crystal	space group	case	method	remark	volume per atom [Å³/atom]	observed
Zr$_{4}$NiGaN$_{2}$	#187	+1.5% biaxial strain in the (0001) plane	MACE-MPA-0 (machine-learned potential)	-	15.7	-
sphalerite zinc telluride	-	-	MACE-MPA-0+D3(BJ) (machine-learned potential)	-	28.6	volume = 28.22 Å³/atom (diffraction)
Na$_{3}$NpO$_{4}$	#69	-	SevenNet-l3i5 (machine-learned potential)	-	13.5	volume = 13.41 Å³/atom (298 K, diffraction)
SrNi$_{2}$Ga$_{2}$	#139	-	HSE	doubtful: it relaxed to a cell whose proportions differ from the given one's by over 8%	18.5	-
ordered Cd$_{0.5}$Hg$_{0.25}$Zn$_{0.25}$Se	#38	-	r²SCAN	-	27.4	-
IrMn$_{3}$Ag$_{2}$	#6	-3% biaxial strain in the (001) plane	HSE	doubtful	16.1	-
PtMn	#123	-	HISS	-	15.4	volume = 14.66 Å³/atom (diffraction)
MoNi$_{7}$	#187	-	PET-OMat-S (machine-learned potential)	-	11.3	-